First-principles data

Crystal & Space group & System & Theory & Remark & Result & measured \\
\hline
gasparite-(La) (lanthanum arsenate) & - & - & DFT (r2SCAN) & - & r2SCAN-calculated ε_inf 3.58 & - \\
Cu4Mo5O17 & P-1, triclinic & - & DFT (r2SCAN) & - & separation between the STH level and the top of the valence band 0.16 eV; stabilisation energy of the self-trapped hole relative to the delocalised hole 0.04 eV & - \\
C5A3 (pentacalcium trialuminate) & - & - & DFT (r2SCAN) & - & separation between the STH level and the top of the valence band 2.80 eV; stabilisation energy of the self-trapped hole relative to the delocalised hole 1.27 eV; depth of the small hole polaron state localised on oxygen 2.80 eV & - \\
ordered Hf0.75Ti0.25V2 & Cm, monoclinic & - & DFT (r2SCAN) & the magnetic order is undecided & maximum local magnetic moment 1.11 Bohr magnetons; saturation magnetization 0.24 T; absolute DOS spin polarization at EF 11 % & - \\
NaSnSbTe3 & C2/m, monoclinic & - & r²SCAN+rVV10 & - & modulus of rigidity (G) 23 GPa; modulus of elasticity 58 GPa & - \\
ordered Mg0.5Hg0.25Zn0.25S & I-42m, tetragonal & - & r²SCAN, averaged at 300 K, over all directions & - & average hole effective mass 1.08 mₑ & - \\
CsYCdSe3 & Cmcm, orthorhombic & - & hybrid DFT (HSE06) & - & theoretical smallest valence-to-conduction band separation at the same k-point 3.14 eV; theoretical SOC-corrected band gap 3.02 eV & optical gap 2.54 eV (for light along the 11.1 Å axis, at an unstated temperature, by optical absorption, on a single crystal) \\
NiCoO3 & P-1, triclinic & - & r²SCAN+U & - & theoretical smallest valence-to-conduction band separation at the same k-point 1.06 eV & - \\
K2Pt2Sn & Immm, orthorhombic & - & r²SCAN+rVV10 & - & compression modulus 54 GPa & - \\
Sm2GaGe & P21/m & (10-1) surface & RPBE & - & energy of oxygen adsorption with the revised Perdew–Burke–Ernzerhof (RPBE) functional -1.22 eV; ΔE_ads(CO) at the RPBE level -0.85 eV; RPBE-calculated ΔE_ads(O) − ΔE_ads(CO) -0.37 eV & - \\
ilmenite sodium bismuthate & - & - & r²SCAN+rVV10 & - & compression modulus 72 GPa & - \\
Tb3Ni2B2N3 (001) & I4/mmm, tetragonal & - & DFT (r2SCAN) & - & ΔE_ads of undissociated CH4 at the r²SCAN level -0.12 eV & - \\
ScNb2Al4 (110) & I4/mmm, tetragonal & - & DFT-PBEsol & - & surface energy 1.92 J m⁻² & - \\
B4C (boron carbide) & Cm, monoclinic & - & HSE06 with spin-orbit coupling where it matters, averaged at 300 K, over all directions & - & ⟨mh*⟩ (HSE06) 0.56 mₑ & - \\
CuZnZrTe3 (10-1) & C2/m, monoclinic & - & DFT (r2SCAN) & - & work function Φ 4.06 eV & - \\
orthorhombic tin monosulfide (011) & Pnma, orthorhombic & - & r²SCAN+rVV10 & - & surface energy 0.41 J m⁻² & - \\
LiPdAl2 (331) & Fm-3m, cubic & - & DFT (r2SCAN) & - & surface energy 1.23 J m⁻² & - \\
MgGa2SiN4 & Pmn21 & (010) surface, atoms: as cut & r²SCAN+rVV10 & - & semilocal IP 6.04 eV; semi-local DFT electron affinity (EA) 2.44 eV & - \\
Pd6AuZn & C2/m, monoclinic & - & DFT (r2SCAN) & - & atomic volume 15.0 Å³ per atom & - \\
ErIrGa (112) & Pnma, orthorhombic & - & DFT (r2SCAN) & - & work function Φ 3.78 eV & - \\
UNiAs2 & P4/nmm, tetragonal & - & DFT (r2SCAN) & - & mass density 10.14 g cm⁻³; E_hull (compound itself excluded from the hull) 20 meV/atom; cohesion energy 4.73 eV/atom; total DOS at the Fermi energy 0.58 per eV per atom & - \\
YMg4Ga2 & Cmmm & - & DFT (r2SCAN) & - & mass density 3.58 g cm⁻³; E_hull (compound itself excluded from the hull) 28 meV/atom; cohesion energy 2.68 eV/atom; total DOS at the Fermi energy 0.37 per eV per atom & - \\
Co21Ga2B6 (111) & Fm-3m, cubic & - & the study of adsorption in BEEF-vdW (on RPBE's structures) & - & BEEF-vdW ensemble spread of the O* binding energy 0.23 eV & - \\
ZrS3 (zirconium trisulfide) & P2_1/m, monoclinic & - & r²SCAN+D4 & - & mass density 3.68 g cm⁻³ & density 3.66 g/cm³ (monoclinic, 298 K) \\
Hf3In4 & P4/mbm, tetragonal & - & DFT (r2SCAN) & with most of the surface rearranged & elongation of the equilibrium crystal shape 1; equilibrium morphology flatness 1.06; weighted surface energy of the Wulff shape 1.16 J m⁻²; ΔEf (5 nm particle) 0.086 eV/atom; equilibrium crystal shape (ECS) sphericity Ψ 0.96 & - \\
ScNi3Ge2 & P63/mmc & - & DFT (r2SCAN) & - & mass density 7.33 g cm⁻³; cohesion energy 4.83 eV/atom; total DOS at the Fermi energy 0.555 per eV per atom & - \\
D019 MoIr3 & - & - & DFT (r2SCAN) & - & mass density 19.43 g cm⁻³; E_hull (compound itself excluded from the hull) -68 meV/atom; cohesion energy 7.09 eV/atom; total DOS at the Fermi energy 0.53 per eV per atom & - \\
monoclinic aluminum niobate & C2/m, monoclinic & - & DFT (r2SCAN) & - & mass density 4.31 g cm⁻³; E_hull (compound itself excluded from the hull) 51 meV/atom; cohesion energy 6.60 eV/atom & - \\
YPtSi (101) & Pnma, orthorhombic & - & DFT (r2SCAN) & - & surface energy 1.24 J m⁻² & - \\
beta-NaVO3 & Pnma & - & hybrid DFT (HSE06) & - & theoretical smallest valence-to-conduction band separation at the same k-point 4.75 eV & NaVO3 (C2/c): band gap 3.1 eV (powder, 295 K, diffuse reflectance) \\
Zr4CoCu (211) & P4/mcc, tetragonal & - & DFT (r2SCAN) & - & surface energy 1.76 J m⁻² & - \\
Cr2SnTeO8 & Cmmm, orthorhombic & - & r²SCAN+U & - & modulus of rigidity (G) 113 GPa; modulus of elasticity 289 GPa & - \\